DFT results

| crystal | space group | system | method | calculated band gap [eV] | measured |
|---|---|---|---|---|---|
| Li2YScSe2S2 | P2/m, no. 10 | - | PBE0-1/3 | 3.68 | - |
| zinc monoxide (ZnO) | P6_3mc, no. 186 | - | N12-SX | 2.55 | ZnO (phase not stated): band gap 3.2 eV (probably optical gap) |
| Li3Au3H4F2 | Cm, no. 8 | - | WC | 1.25 | - |
| ordered InP0.5As0.5 | R3m, no. 160 | +1% (0001) biaxial strain | optB86b-vdW | 0.00 | - |
| lithium hydroselenide (LiHSe) | Cc, no. 9 | [001] axis strained uniaxially by +1.6% | MN15 | 5.00 | - |
| Hf2PdCu2 | I4/mmm, no. 139 | - | DFT-HSE06 | 0.00 | - |
| Ti2MnVPt4 | Cmmm, no. 65 | - | DFT-r2SCAN | 0.00 | - |
| LaNiAl | P-62m | - | DFT-HSE06 | 0.00 | LaNiAl (phase not stated): band gap 0 eV (a metal, no gap) |
| La2NiSi3 | Pmm2, no. 25 | - | DFT-PBEsol | 0.00 | - |
| RhAl3S6 | R-3, no. 148 | [0001] axis strained uniaxially by -0.8% | DFT-HSE06 | 1.89 | - |
| Hg5Cu | P4/mmm, no. 123 | - | DFT-HSE06 | 0.00 | - |
| TaNbP2 | Pmm2 | - | DFT-HSE06 | 0.00 | - |
| Zn3ScAlS6 | R3m, no. 160 | - | HISS | 1.06 | - |
| GeC | Imm2 | - | HSE03 | 0.62 | - |
| 4H-Ag | P63/mmc | +2% biaxial strain in the (0001) plane, other dimensions held | MN12-SX | 0.00 | unstrained Ag (Fm-3m): band gap 0 eV (a metal, no gap) |
| Rh4Ni | I4/m, no. 87 | at p = 2.5 GPa | DFT-HSE06 | 0.00 | - |
| SrMgTiPt2 | I-4m2, no. 119 | - | BLYP | 0.00 | - |
| ordered Ge0.625Si0.375 | Amm2, no. 38 | - | WC | 0.17 | - |
| orthorhombic tridymite (silicon(IV) oxide) | C222_1, no. 20 | [100] axis strained uniaxially by +1.6% | DFT-HSE06 | 7.31 | unstrained SiO2 (phase not stated): band gap 9.0 eV (300 K) |
| AlB2-type titanium diboride | P6/mmm, no. 191 | [11-20] axis strained uniaxially by -0.75% | DFT-r2SCAN | 0.00 | unstrained TiB2 (P6/mmm): band gap 0 eV (a metal, no gap) |
| CaZrCu2 | P4/mmm, no. 123 | - | MS0 | 0.00 | - |
| wadsleyite (dimagnesium silicate) | - | - | DFT-PBEsol | 4.62 | Mg2SiO4 (forsterite, Pnma): band gap 8.7 eV (300 K, normal-incidence specular reflectance) |
| La2ZnAgGe2 | P-6m2, no. 187 | - | DFT-HSE06 | 0.00 | - |
| vanadium(II) selenide (VSe) | Pnma, no. 62 | - | PBEsol+DMFT | 0.00 | - |
| AuCuAl | P3m1 | on the lattice of AuCuZn | HSEsol | 0.00 | - |
| TaTi2Ru3 | P4/mmm, no. 123 | - | DFT-HSE06 | 0.00 | - |
| KAu2PSe4 | I222, no. 23 | at p = 4.5 GPa | GW (G0W0 from r²SCAN) | 1.02 | - |
| Sn2As2Te5 | P-3m1, no. 164 | +1% (0001) biaxial strain | DFT-HSE06 | 0.29 | - |
| Cs2Pd2PtSe4 | Fmmm | -1.5% biaxial strain in the (010) plane | DFT-HSE06 | 1.87 | - |
| strontium monogermanide (SrGe) | P2_1/m, no. 11 | - | DFT-HSE06 | 0.00 | - |
| zinc-blende magnesium monoxide | - | - | DFT-r2SCAN | 4.35 | MgO (rock salt, Fm-3m): band gap 7.7 eV |
| V7Ir | I4/mmm, no. 139 | - | DFT-HSE06 | 0.00 | - |